DFT results

KMgAsCl6 (space group P312, trigonal) | PBEsol | C33 16.50 GPa | C44 7.18 GPa | Poisson's ratio from the Hill-averaged bulk and shear moduli 0.306 | longitudinal wave velocity of the polycrystalline aggregate 3.459 km/s | isotropic aggregate VS 1.828 km/s | Debye temperature from elastic constants 201.0 K
Sr2PtH4 (space group I4/mmm, tetragonal) | LDA+SOC | C33 95.82 GPa | C44 25.04 GPa | Poisson's ratio from the Hill-averaged bulk and shear moduli 0.269 | longitudinal wave velocity of the polycrystalline aggregate 3.743 km/s | isotropic aggregate VS 2.105 km/s | Debye temperature from elastic constants 293.0 K
NbTi5C3N3 (space group P4mm, tetragonal) | PBEsol | C33 602.7 GPa | C44 182.2 GPa | Poisson's ratio from the Hill-averaged bulk and shear moduli 0.217 | longitudinal wave velocity of the polycrystalline aggregate 9.874 km/s | isotropic aggregate VS 5.938 km/s | Debye temperature from elastic constants 913.2 K
Sc3RuAg2 (space group P4/mmm) | HSEsol | C33 142.3 GPa | C44 45.78 GPa | Poisson's ratio from the Hill-averaged bulk and shear moduli 0.308 | longitudinal wave velocity of the polycrystalline aggregate 4.996 km/s | isotropic aggregate VS 2.633 km/s | Debye temperature from elastic constants 332.7 K
Ti2V3Cr (space group R-3m, rhombohedral) | PBEsol | C33 247.8 GPa | C44 30.01 GPa | Poisson's ratio from the Hill-averaged bulk and shear moduli 0.400 | longitudinal wave velocity of the polycrystalline aggregate 6.123 km/s | isotropic aggregate VS 2.503 km/s | Debye temperature from elastic constants 349.6 K
TaTi3C2N2 (space group P-6m2, hexagonal) | PBEsol | C33 611.9 GPa | C44 102.9 GPa | Poisson's ratio from the Hill-averaged bulk and shear moduli 0.271 | longitudinal wave velocity of the polycrystalline aggregate 7.951 km/s | isotropic aggregate VS 4.457 km/s | Debye temperature from elastic constants 687.2 K
Hf4RuCo (space group I422, tetragonal) | PBEsol | C33 233.6 GPa | C44 34.37 GPa | Poisson's ratio from the Hill-averaged bulk and shear moduli 0.383
HfWGaC (space group P-3m1, trigonal) | PBEsol | C33 301.0 GPa | C44 146.2 GPa | Poisson's ratio from the Hill-averaged bulk and shear moduli 0.240 | longitudinal wave velocity of the polycrystalline aggregate 5.148 km/s | isotropic aggregate VS 3.012 km/s | Debye temperature from elastic constants 408.8 K
Zr3Si5 (space group P-62m, hexagonal) | PBEsol | C33 226.2 GPa | C44 88.07 GPa | Poisson's ratio from the Hill-averaged bulk and shear moduli 0.348 | longitudinal wave velocity of the polycrystalline aggregate 6.060 km/s | isotropic aggregate VS 2.923 km/s | Debye temperature from elastic constants 385.2 K
theta-Al2Cu (space group I4/mcm) | r2SCAN | C33 203.5 GPa | C44 29.37 GPa | Poisson's ratio from the Hill-averaged bulk and shear moduli 0.330 | longitudinal wave velocity of the polycrystalline aggregate 6.178 km/s | isotropic aggregate VS 3.113 km/s | Debye temperature from elastic constants 427.4 K [experiment: Poisson's ratio = 0.34 (4.2 K, ultrasonic pulse-echo), Debye temperature = 402 K (single crystal, from elastic constants, pulse-echo-overlap elastic constants at 4.2 K)]
Rh3Mg2In (space group P4/mmm, tetragonal) | PBEsol | C33 216.6 GPa | C44 86.84 GPa | intraband plasma frequency ωp (isotropic average) 5.763 eV | Drude ħω_p (ab-plane component) 5.974 eV | Drude plasma frequency for light polarized along c 5.315 eV | ⟨ρλ⟩ (orientational average) 10.52 10⁻¹⁶ Ω m²
BaMgF2 (space group R-3m, rhombohedral) | LDA | C33 70.38 GPa | C44 20.94 GPa | Poisson's ratio from the Hill-averaged bulk and shear moduli 0.348 | longitudinal wave velocity of the polycrystalline aggregate 4.521 km/s | isotropic aggregate VS 2.181 km/s | Debye temperature from elastic constants 259.1 K
LaIn2Al (space group P4/mmm, tetragonal) | HSE06 | C33 102.7 GPa | C44 36.17 GPa | Poisson's ratio from the Hill-averaged bulk and shear moduli 0.240 | longitudinal wave velocity of the polycrystalline aggregate 4.043 km/s | isotropic aggregate VS 2.364 km/s | Debye temperature from elastic constants 265.8 K
KZn4P2As (space group P4/mmm, tetragonal) | PBEsol | C33 57.36 GPa | C44 8.71 GPa | Poisson's ratio from the Hill-averaged bulk and shear moduli 0.304 | longitudinal wave velocity of the polycrystalline aggregate 3.799 km/s | isotropic aggregate VS 2.016 km/s | Debye temperature from elastic constants 246.8 K
Hf2Ti3Ir (space group R-3m, rhombohedral) | PBEsol | C33 270.1 GPa | C44 57.40 GPa | Poisson's ratio from the Hill-averaged bulk and shear moduli 0.329 | longitudinal wave velocity of the polycrystalline aggregate 4.575 km/s | isotropic aggregate VS 2.309 km/s | Debye temperature from elastic constants 297.2 K
TlCdRhCl6 (space group P312, trigonal) | PBEsol | C33 21.09 GPa | C44 8.73 GPa | Poisson's ratio from the Hill-averaged bulk and shear moduli 0.338 | longitudinal wave velocity of the polycrystalline aggregate 2.772 km/s | isotropic aggregate VS 1.373 km/s | Debye temperature from elastic constants 152.0 K